{"compound": "CuAu-ordered Ga2PAs", "space_group": "P-4m2", "method": "HSE06@PBE", "calculated largest spacing between adjacent energy levels near the Fermi level [eV]": 1.554, "calculated HOMO-LUMO gap [eV]": 1.554, "measured": "Ga2PAs (alloy, F-43m): band gap 2.0 eV (300 K)"}
{"compound": "Bi4SeTe5", "system": "neutral bismuth monovacancy (V_Bi) (next to 2 Se and 4 Te) in a sheet, 20-site supercell", "method": "PBEsol", "remark": "doubtful: the moment doesn't fit the electron count, so bands are partly filled on this k-mesh", "calculated largest spacing between adjacent energy levels near the Fermi level [eV]": 1.002, "calculated HOMO-LUMO gap [eV]": 0.000}
{"compound": "BaSi6N8", "space_group": "Imm2", "system": "carbon substituting for nitrogen (C_N) (site 1 of 3), doped with 12.5% carbon", "method": "PBEsol", "calculated largest spacing between adjacent energy levels near the Fermi level [eV]": 1.998, "calculated HOMO-LUMO gap [eV]": 0.229}
{"compound": "MoWSeSTe2", "space_group": "P3m1", "system": "chlorine substituting for selenium (Cl_Se), 1 of 4 replaced", "method": "rev-vdW-DF2", "calculated largest spacing between adjacent energy levels near the Fermi level [eV]": 0.368, "calculated HOMO-LUMO gap [eV]": 0.000}
{"compound": "tantalum pentoxide (Ta2O5)", "space_group": "Cm", "method": "r2SCAN", "calculated largest spacing between adjacent energy levels near the Fermi level [eV]": 3.604, "calculated HOMO-LUMO gap [eV]": 3.604, "measured": "Ta2O5 (phase not stated): band gap 4.0 eV (approximate)"}
{"compound": "ZrHf2SeS5", "system": "2D sheet", "method": "HSE03", "calculated largest spacing between adjacent energy levels near the Fermi level [eV]": 1.586, "calculated HOMO-LUMO gap [eV]": 1.586}
{"compound": "GeSi4", "space_group": "Cm", "system": "neutral silicon self-interstitial (Si_i), 30-site supercell", "method": "WC", "calculated largest spacing between adjacent energy levels near the Fermi level [eV]": 0.443, "calculated HOMO-LUMO gap [eV]": 0.000, "measured": "Si0.8Ge0.2 (alloy, amorphous): optical gap 1.62 eV (film, hydrogenated (a-Si1-xGex:H), glow discharge)"}
{"compound": "vanadium tetrafluoride (VF4)", "system": "2D sheet", "method": "r2SCAN", "calculated largest spacing between adjacent energy levels near the Fermi level [eV]": 2.160, "calculated HOMO-LUMO gap [eV]": 1.201}
{"compound": "WSSe", "space_group": "P-6m2", "system": "neutral selenium monovacancy (V_Se), 24-site supercell", "method": "PBE0@PBE", "calculated largest spacing between adjacent energy levels near the Fermi level [eV]": 1.906, "calculated HOMO-LUMO gap [eV]": 1.906, "measured": "WSSe (P3m1): optical gap 1.84 eV (film, 1 layer, photoluminescence band centre)"}
{"compound": "GaAl2P2As", "space_group": "P3m1", "method": "LDA", "calculated largest spacing between adjacent energy levels near the Fermi level [eV]": 1.107, "calculated HOMO-LUMO gap [eV]": 1.107}
{"compound": "KO3Br", "space_group": "R3m", "method": "r²SCAN0", "calculated largest spacing between adjacent energy levels near the Fermi level [eV]": 6.396, "calculated HOMO-LUMO gap [eV]": 6.396}
{"compound": "sphalerite (zinc sulfide)", "system": "bromine substituting for sulfur (Br_S), 1 of 16 replaced", "method": "r2SCAN", "calculated largest spacing between adjacent energy levels near the Fermi level [eV]": 2.548, "calculated HOMO-LUMO gap [eV]": 0.000, "measured": "undoped ZnS (sphalerite, F-43m): band gap 3.6 eV (at Γ)"}
{"compound": "KBa3Ru2O9", "space_group": "P63/mmc", "system": "neutral O interstitial, 30-atom cell", "method": "HSE03", "calculated largest spacing between adjacent energy levels near the Fermi level [eV]": 0.346, "calculated HOMO-LUMO gap [eV]": 0.073, "total spin magnetic moment of the cell [μ_B]": 8, "highest spin magnetic moment among all atomic sites [μ_B]": 1.421}
{"compound": "AlInN2", "space_group": "P3m1", "method": "HSE06", "calculated largest spacing between adjacent energy levels near the Fermi level [eV]": 1.743, "calculated HOMO-LUMO gap [eV]": 1.743, "measured": "Al0.5In0.5N (alloy, wurtzite, P63mc): optical gap 2.56 eV (film, sputtered on sapphire, degenerate n-type 10^20-10^21 cm-3, Burstein-Moss shifted)"}
{"compound": "Si5C2Ge3", "space_group": "C2", "method": "r²SCANh", "calculated largest spacing between adjacent energy levels near the Fermi level [eV]": 1.297, "calculated HOMO-LUMO gap [eV]": 1.297}
{"compound": "Zn2SSe", "space_group": "P3m1", "system": "neutral zinc monovacancy (V_Zn) (next to 1 S and 3 Se), 36-site supercell", "method": "PBE0", "calculated largest spacing between adjacent energy levels near the Fermi level [eV]": 2.016, "total spin magnetic moment of the cell [μ_B]": 2, "highest spin magnetic moment among all atomic sites [μ_B]": 0.292}
{"compound": "tungsten difluoride dioxide (WO2F2)", "system": "2D sheet", "method": "PBEsol", "calculated largest spacing between adjacent energy levels near the Fermi level [eV]": 2.648, "calculated HOMO-LUMO gap [eV]": 2.648}
{"compound": "ZrHfSi2O8", "space_group": "I-4m2", "system": "boron substituting for silicon (B_Si) (site 2 of 2), 1 of 8 replaced", "method": "HSE06@PBE", "calculated largest spacing between adjacent energy levels near the Fermi level [eV]": 5.677, "calculated HOMO-LUMO gap [eV]": 0.924, "total spin magnetic moment of the cell [μ_B]": 1, "highest spin magnetic moment among all atomic sites [μ_B]": 0.126}
{"compound": "low cristobalite (silica)", "system": "neutral silicon self-interstitial (Si_i), 24-site supercell", "method": "PBE0@PBE", "remark": "doubtful", "calculated largest spacing between adjacent energy levels near the Fermi level [eV]": 3.576, "measured": "undoped SiO2 (amorphous, fused silica): band gap 9.0 eV (298 K)"}
{"compound": "Zn4MgO5", "space_group": "R3m", "system": "aluminum substituting for zinc (Al_Zn) (site 1 of 4), doped with 6.25% aluminum", "method": "PBE", "calculated largest spacing between adjacent energy levels near the Fermi level [eV]": 0.890, "calculated HOMO-LUMO gap [eV]": 0.000, "measured": "Zn0.8Mg0.2O (alloy, wurtzite, P63mc): optical gap 3.75 eV (film, 300 K, nominal composition, Mg fraction 0.1725 by EDX, Tauc plot of absorption)"}
{"compound": "KBr", "space_group": "R-3m", "system": "under -2.4% of biaxial strain in the (111) plane", "method": "HSE06", "calculated largest spacing between adjacent energy levels near the Fermi level [eV]": 5.533, "calculated HOMO-LUMO gap [eV]": 5.533, "measured": "unstrained KBr (phase not stated): band gap 7.4 eV (single crystal, direct)"}
{"compound": "Ge5SiN8", "space_group": "F-43m", "system": "neutral O interstitial, 28-atom cell", "method": "revPBE+D3(BJ)", "calculated largest spacing between adjacent energy levels near the Fermi level [eV]": 1.076, "calculated HOMO-LUMO gap [eV]": 1.076}
{"compound": "bismuth selenoiodide (BiSeI)", "space_group": "Pnma", "system": "neutral bismuth monovacancy (V_Bi), 24-site supercell", "method": "LDA", "remark": "doubtful: the moment doesn't fit the electron count, so bands are partly filled on this k-mesh", "calculated largest spacing between adjacent energy levels near the Fermi level [eV]": 0.484, "calculated HOMO-LUMO gap [eV]": 0.000, "measured": "BiSeI (Pnma): optical gap 1.29 eV (roughly, at an unstated temperature, by diffuse reflectance, on a single crystal)"}
{"compound": "zincblende SiGe", "space_group": "F-43m", "system": "neutral fluorine interstitial (F_i), 32-site supercell", "method": "PBEsol", "calculated largest spacing between adjacent energy levels near the Fermi level [eV]": 0.256, "calculated HOMO-LUMO gap [eV]": 0.000, "measured": "Si0.5Ge0.5 (alloy, amorphous): optical gap 1.45 eV (film, hydrogenated a-Si,Ge:H, about 50 at.% Ge, glow discharge, Tauc plot)"}
{"compound": "Si2GeO6", "space_group": "C2", "method": "PBE0@PBE", "calculated largest spacing between adjacent energy levels near the Fermi level [eV]": 7.262, "calculated HOMO-LUMO gap [eV]": 7.262}
{"compound": "α-rhombohedral boron", "method": "rSCAN", "calculated largest spacing between adjacent energy levels near the Fermi level [eV]": 1.603, "calculated HOMO-LUMO gap [eV]": 1.603, "measured": "B (β, R-3m): band gap 1.5 eV (300 K)"}
{"compound": "α-Si3N4", "space_group": "P31c", "method": "rev-vdW-DF2", "calculated largest spacing between adjacent energy levels near the Fermi level [eV]": 4.731, "calculated HOMO-LUMO gap [eV]": 4.731, "measured": "optical gap 5.6 eV (powder, diffuse reflectance edge)"}
{"compound": "InPS4", "space_group": "C2", "system": "arsenic substituting for sulfur (As_S) (site 1 of 2), +0.75% equibiaxial strain parallel to (100), As doping level 12.5%", "method": "HSE06@PBE", "remark": "doubtful", "calculated largest spacing between adjacent energy levels near the Fermi level [eV]": 1.377, "measured": "undoped InPS4 (I-4): band gap 3.44 eV"}
{"compound": "aluminum nitride (AlN)", "space_group": "R-3m", "system": "neutral aluminum monovacancy (V_Al), +0.8% biaxial strain in the (111) plane, 32-atom supercell", "method": "HSE06", "remark": "doubtful: the moment doesn't fit the electron count, so bands are partly filled on this k-mesh", "calculated largest spacing between adjacent energy levels near the Fermi level [eV]": 5.341, "calculated HOMO-LUMO gap [eV]": 0.000, "total spin magnetic moment of the cell [μ_B]": 0.746, "highest spin magnetic moment among all atomic sites [μ_B]": 0.063, "measured": "undoped AlN (wurtzite, P63mc): band gap 6.2 eV (298 K)"}
{"compound": "VS2O8", "space_group": "R3", "method": "PBE", "calculated largest spacing between adjacent energy levels near the Fermi level [eV]": 1.181, "calculated HOMO-LUMO gap [eV]": 0.000}
{"compound": "Mg4SSeTe2", "space_group": "Amm2", "system": "iodine substituting for sulfur (I_S), 1 of 4 replaced", "method": "PBEsol", "calculated largest spacing between adjacent energy levels near the Fermi level [eV]": 1.746, "calculated HOMO-LUMO gap [eV]": 0.000}
{"compound": "tin disulfide (SnS2)", "space_group": "Fd-3m", "system": "aluminum substituting for tin (Al_Sn), doped with 25% aluminum", "method": "r²SCAN+D3(BJ)", "calculated largest spacing between adjacent energy levels near the Fermi level [eV]": 1.222, "calculated HOMO-LUMO gap [eV]": 0.000, "measured": "undoped SnS2 (P-3m1): band gap 2.14 eV (300 K, optical absorption)"}